rock salt AgCl in No. 225; DFT-r2SCAN; volume: 21.3 Å³/atom [measured: volume = 21.33 Å³/atom (diffraction)]
WMoS2Se2 in Pm; PBE+D3(BJ); volume: 18.6 Å³/atom
hafnium tin sulfide HfSn2S6 in No. 12; PET-OMat-S+D3(BJ) (machine-learned potential); volume: 22.3 Å³/atom
ordered W0.5Mo0.5O2 in No. 65; DFT-r2SCAN; volume: 11.0 Å³/atom
Hf2ZrS4Se2 in C2/m; PBE+D3(BJ); volume: 22.7 Å³/atom
titanium niobium oxide TiNbO4 in No. 113; DFT (LDA); volume: 10.7 Å³/atom
Ni-Al-Bi compound Ni2AlBi in No. 31; PET-OMat-S (machine-learned potential); volume: 15.9 Å³/atom
ordered In0.5Al0.5As0.5Sb0.5 in No. 31; DFT (LDA); volume: 27.6 Å³/atom
Ti-W-Al compound TiWAl6 in No. 123; DFT-PBEsol; volume: 15.1 Å³/atom
PbCdSeS in No. 119; DFT (LDA); volume: 23.3 Å³/atom
HgTe in F-43m; AM05; volume: 35.0 Å³/atom [measured: volume = 33.50 Å³/atom (diffraction)]
chalcopyrite AgGaS2 in I-42d; PET-OMat-S+D3(BJ) (machine-learned potential); volume: 21.2 Å³/atom [measured: volume = 21.30 Å³/atom (diffraction)]
ordered CdS0.5Se0.5 in No. 160; Stillinger-Weber (force field); volume: 26.2 Å³/atom
hexagonal Gd2O3; DFT-PBEsol; volume: 13.9 Å³/atom [measured: Gd2O3 (Ia-3): volume = 15.70 Å³/atom (diffraction)]
indium aluminum gallium arsenide InAl3Ga2As6 in No. 156; DFT-PBEsol (remark: doubtful); volume: 23.7 Å³/atom
InGaO3 in R3c; DFT-PBE; volume: 11.5 Å³/atom [measured: InGaO3 (P63/mmc): volume = 11.42 Å³/atom (diffraction)]
rock salt NbC; DFT-PBE; volume: 11.3 Å³/atom [measured: volume = 11.16 Å³/atom (diffraction)]
Mg-Ru compound Mg3Ru2 in No. 213; DFT-PBE; volume: 16.8 Å³/atom [measured: volume = 16.68 Å³/atom (293 K, diffraction)]
ordered Bi2S0.5Se1.5Te in No. 12; PBE+D3(BJ); volume: 29.4 Å³/atom
AlBNP in P3m1; DFT-PBE; volume: 11.6 Å³/atom
CoNiB in Fmmm; DFT-PBE; volume: 8.7 Å³/atom
θ-TaN in P-6m2; rSCAN; volume: 10.8 Å³/atom [measured: volume = 10.78 Å³/atom (diffraction)]
lead tin selenide PbSnSe3 in No. 156; rev-vdW-DF2; volume: 27.5 Å³/atom
tungsten carbide WC in No. 225; PET-MAD-S 1.6 (machine-learned potential); volume: 10.3 Å³/atom [measured: WC (P-6m2): volume = 10.38 Å³/atom (300 K, diffraction)]
wurtzite-derived Zn3MoN4; SevenNet-l3i5 (machine-learned potential); volume: 12.5 Å³/atom [measured: volume = 12.33 Å³/atom (295 K, diffraction)]
lutetium silver lithium sulfide Lu2AgLiS4 in No. 6; RPBE; volume: 23.2 Å³/atom
anatase TiO2 in I41/amd; DFT (LDA); volume: 11.0 Å³/atom [measured: volume = 11.37 Å³/atom (298 K, diffraction)]
zirconium niobium nitride ZrNbN2 in No. 187; PET-OMat-S (machine-learned potential); volume: 11.5 Å³/atom
ordered In0.5Sc0.5N in No. 33; PET-MAD-S 1.6+D3(BJ) (machine-learned potential); volume: 14.8 Å³/atom
thallium indium vanadium oxide TlInV2O6 in No. 146; PBEsol+U; volume: 22.2 Å³/atom
Cu3InGa2S3Se3 in P31m; DFT-PBEsol; volume: 21.0 Å³/atom
CuPt3Al12 in Im-3m; EAM (force field); volume: 15.3 Å³/atom